{"compound": "HfMoN2", "space_group": "P-6m2", "system": "(11-20) surface, 7.2 Å film", "method": "r²SCAN", "average distance from each atom to its closest neighbor [Å]": 2.066, "vertical distance between the film's topmost and bottommost nuclei [Å]": 6.176, "minimum atomic pair distance r_min [Å]": 1.997}
{"compound": "orthorhombic Al4CoCu2Ir", "space_group": "Cmm2", "system": "Vac_Ir^0 center, 32-site supercell", "method": "r²SCAN", "remark": "doubtful: the average over energy may be far from the value at the Fermi level itself, and can even change the other way", "electronic density of states near the Fermi level (within about 0.4 eV) [states/eV per atom]": 0.187}
{"compound": "B2 MnPd", "space_group": "Pm-3m", "system": "Vac_Pd^0 center, supercell of 32 atoms, under manganese-rich conditions", "method": "PET-OMat-S (machine-learned potential)", "energy of formation [eV]": 1.32}
{"compound": "hexagonal BiPd", "space_group": "P63/mmc", "method": "rVV10", "electronic density of states near the Fermi level (within about 0.2 eV) [states/eV per atom]": 0.476, "avg. Fermi velocity vF [10⁵ m/s]": 8.577}
{"compound": "La4MgOS6", "space_group": "P63mc", "system": "neutral S vacancy (5-fold site), 24-atom cell", "method": "r²SCAN", "calculated maximum gap around the Fermi energy [eV]": 1.581, "calculated electronic gap between occupied and empty levels [eV]": 1.031}
{"compound": "Cd6SSe5", "space_group": "P3m1", "system": "neutral Cd vacancy (site 6 of 6), 36-atom cell", "method": "GGA-PBE", "calculated maximum gap around the Fermi energy [eV]": 0.599, "calculated electronic gap between occupied and empty levels [eV]": 0.000}
{"compound": "low cristobalite (silica)", "system": "H_i^0 center, supercell of 24 atoms, under silicon-rich conditions", "method": "GGA-PBEsol", "remark": "doubtful: it includes the strain energy of another functional's geometry", "energy of formation [eV]": 2.38}
{"compound": "orthorhombic AlAs2AuPt10", "space_group": "Pmmm", "method": "r²SCAN", "calculated Eg [eV]": 0.00}
{"compound": "trigonal tin carbide", "space_group": "P3m1", "system": "N_C center (site 1 of 5), 20% N-doped", "method": "GGA-PBE", "lattice parameter a [Å]": 3.617, "lattice constant c [Å]": 14.70, "avg. dopant–NN distance (4 neighbors) [Å]": 2.214, "volumetric strain based on volume per atom [%]": 1.344}
{"compound": "trigonal Al2AsInSb2", "space_group": "P3m1", "system": "(11-20) surface plane, 4.4 Å thin film", "method": "r²SCAN", "calculated Eg [eV]": 1.77}
{"compound": "monoclinic MoP3TaW", "space_group": "Cm", "system": "C_P center (next to 1 Mo, 3 Ta and 2 W), 16.7% C-doped", "method": "r²SCAN", "electronic density of states near the Fermi level (within about 0.4 eV) [states/eV per atom]": 0.358}
{"compound": "rhombohedral CdTe2Zn", "space_group": "R3m", "system": "Mn_Zn center, 25% Mn-doped", "method": "GGA-PBEsol", "M_tot per cell [μ_B]": 5, "largest on-site spin moment [μ_B]": 4.382}
{"compound": "cubic europium monoxide", "space_group": "Fm-3m", "system": "(110) surface plane, 7.0 Å thin film", "method": "r²SCAN", "largest on-site spin moment [μ_B]": 6.609}
{"compound": "Ga4As2BrCl", "space_group": "Pm", "method": "GGA-PBEsol", "remark": "doubtful", "ε(0)": 17.6}
{"compound": "beta-lithium phosphate", "space_group": "Pmn21", "system": "Na_Li center (site 1 of 2), substitution level 1/12", "method": "r²SCAN", "remark": "doubtful: it includes the strain energy of another functional's geometry", "substitution energy [eV]": 0.72}
{"compound": "monoclinic CdCoSb4", "space_group": "P21/c", "method": "GGA-PBE", "electronic density of states near the Fermi level (within about 0.4 eV) [states/eV per atom]": 0.663}
{"compound": "YSc5N6", "space_group": "P2/m", "method": "GGA-PBEsol", "lattice parameter a [Å]": 5.558, "lattice parameter b [Å]": 3.208, "lattice constant c [Å]": 7.854, "density [g/cm3]": 4.717, "average distance from each atom to its closest neighbor [Å]": 2.236, "β angle of the conventional unit cell [deg]": 90.02}
{"compound": "fcc palladium", "system": "(111) surface plane, 17.9 Å thin film", "measured": "Pd (fcc, Fm-3m): mean surface energy = 2.1 J/m²", "method": "revPBE", "remark": "doubtful: it includes the strain energy of another functional's geometry", "surface formation energy [J m⁻²]": 1.28}
{"compound": "rock-salt titanium carbide", "space_group": "Fm-3m", "system": "(110) surface plane, 19.9 Å thin film", "measured": "TiC (Fm-3m): mean surface energy = 1.19 J/m² (face)", "method": "MEAM (force field)", "surface formation energy [J m⁻²]": 3.78}
{"compound": "monoclinic S2Se2SnTi", "space_group": "C2/m", "system": "free-standing 2D crystal, 2L", "method": "GGA-PBEsol", "electronic density of states near the Fermi level (within about 0.2 eV) [states/eV per atom]": 0.244}
{"compound": "Cu3In2AlO6", "space_group": "C2/m", "system": "(100) surface, 7.0 Å film", "method": "revPBE+D3(BJ)", "conduction band minimum below the vacuum level [eV]": 5.34}
{"compound": "Föppl-structure lithium peroxide", "system": "Vac_Li^0 center (site 2 of 2), 32-site supercell", "measured": "undoped LiO (P63/mmc): optical gap = 3.0 eV (powder, 295 K, UV/Vis diffuse reflectance)", "method": "DFT-LDA", "calculated maximum gap around the Fermi energy [eV]": 1.838, "calculated electronic gap between occupied and empty levels [eV]": 0.000}
{"compound": "rhombohedral B2CSe", "space_group": "R3m", "system": "free-standing 2D crystal, 1-layer", "method": "r2SCAN+rVV10", "remark": "doubtful", "conduction band minimum below the vacuum level [eV]": 3.42}
{"compound": "monoclinic Cd4MgSe6Zn", "space_group": "Cm", "system": "Vac_Se^0 center (site 5 of 6), 36-site supercell", "method": "r²SCAN", "mean radial shift ⟨Δr⟩ of the defect's first neighbours (negative if inward) [Å]": -0.330, "largest atomic shift in the host crystal [Å]": 0.663}